When Na3As (P63/mmc) is measured, the volume is 25.17 Å³/atom (diffraction). With GGA-PBEsol, we obtain for Na3As (space group Fm-3m) a volume per atom of 22 A^3/atom. With GGA-PBEsol, we obtain for ordered Mg₀.₂Cd₀.₈Se (space group I-4m2, tetragonal) (ε_[110] = -1%, uniaxial) a volume per atom of 28 A^3/atom. Calculations on ordered GeS₀.₅Se₀.₅ (space group Amm2, orthorhombic) with rVV10 yield a volume per atom of 23 A^3/atom. With r²SCAN+D3(BJ)-ATM, we obtain for Mg₂Cd₂CaZnS₆ (space group Cm, monoclinic) a volume per atom of 24 A^3/atom. In experiments on HfGeO4 (I41/a), the volume is 10.34 Å³/atom (diffraction). With GGA-PBEsol, we obtain for HfGeO₄ (space group Pmn2₁, orthorhombic) a volume per atom of 11 A^3/atom. With PBE+D3(BJ), we obtain for ZrPtSe₄ (space group P2/m, monoclinic) a volume per atom of 22 A^3/atom. Measurements on unstrained SiC (F-43m) find a volume of 10.35 Å³/atom (diffraction). With PW91, we obtain for 3C-SiC (space group F-43m, cubic) (-1% biaxial strain parallel to (001)) a volume per atom of 10 A^3/atom. Calculations on Cs4ZrSnI12 (space group R-3m) with MACE-MPA-0 (machine-learned potential) yield a volume per atom of 49 A^3/atom. Calculations on SrTi₂GeO₆ (space group P4/mmm, tetragonal) with GGA-PBEsol yield a volume per atom of 12 A^3/atom. When Nb3Si (Pm-3m) at ambient pressure is measured, the volume is 18.79 Å³/atom (diffraction). Calculations on A15 Nb3Si (space group Pm-3n) (at 2 GPa) with GGA-PBEsol yield a volume per atom of 16 A^3/atom. In experiments on KF (Fm-3m) at ambient pressure, the volume is 19.11 Å³/atom (diffraction). Calculations on rock-salt KF (at 7.5 GPa) with PET-MAD-S 1.6 (machine-learned potential) yield a volume per atom of 16 A^3/atom. Calculations on BiSbS₃ (space group C2/m, monoclinic) with PBE+D3(BJ) yield a volume per atom of 25 A^3/atom.